Calculated properties

## Y3AlC in Pm-3m
PBEsol results
bulk modulus B0: 83 GPa

## MgSO4 in I4_1/amd
r2SCAN results
bulk modulus B0: 104 GPa
experiment: MgSO4 (Cmcm): bulk modulus 64.11 GPa (neutron powder diffraction to 6.4 GPa at room temperature)

## RbKNaRhH6 in P3m1
MACE-MPA-0 (machine-learned potential) results
bulk modulus B0: 17 GPa

## PdCu4Sn in F-43m
PBEsol results
bulk modulus B0: 146 GPa